First-principles data

crystal, symmetry, system, observed, functional, result
Bi1 K1 S1 Se1, R3m, "R3m chemical order, 50% hetero-pairs", -, r2SCANh, calculated bandgap 2.03 eV
Cu1 Ru1 W1, I4mm, -1% isotropic strain within the (110) plane, -, r2SCAN+rVV10, DOS within ~0.2 eV of E_F 0.907 states/eV per atom; average band velocity magnitude at E_F 2.258 10⁵ m/s
D022 NbAl3, I4/mmm, +1.5% shear strain between [100] and [001], -, HISS, DOS within ~0.2 eV of E_F 0.113 states/eV per atom; E_strain 1.355 meV atom⁻¹; stress in shear 1.856 GPa
fcc elemental silver, -, -, volume = 16.87 Å³/atom (diffraction), PBEsol, cell volume per atom 16.6 A^3/atom
Co2 Nb3 Ni1 Si3, P3m1, "+2% [0001] uniaxial strain, lateral dimensions fixed", -, PBEsol, DOS within ~0.2 eV of E_F 0.440 states/eV per atom; E_strain 4.189 meV atom⁻¹; uniaxial stress (tension positive) 5.073 GPa
Hg1 Pb2 Sn2 Te5, Cm, -, -, PBEsol, mean distance between the tellurium site and the 6 closest atoms 3.149 angstrom
SiGe3N4O2, P1, -, -, SevenNet-0 (machine-learned potential), cell volume per atom 13.7 A^3/atom
As1 Na2 P1 Si1, Ima2, -, -, mTASK, m_e* 0.79 m0
Ag1 Mo4, I4/m, -, -, RPA@r2SCAN, E_f 0.38 eV atom⁻¹
Be1 Ca3 N2 O1, P4/mmm, -, -, PBEsol, Debye temperature (elastic) 567.6 K
fergusonite yttrium niobate, C2/c, -, "a = 7.645, b = 10.999, c = 5.317 Å (structure refinement by Weitzel & Schröcke, on the paper's own axes), density = 5.57 g/cm³ (β-fergusonite, calculated from cell)", HSE06, length of lattice vector a 7.035 angstrom; lattice constant b 10.97 angstrom; cell parameter along the c axis 5.066 angstrom; density 5.574 g/cm3; mean NN distance 1.943 angstrom; conventional unit cell angle β 131.4 degrees
CaSn2ZnO4, Imm2, -, -, r2SCAN+D3(BJ), cell volume per atom 16.4 A^3/atom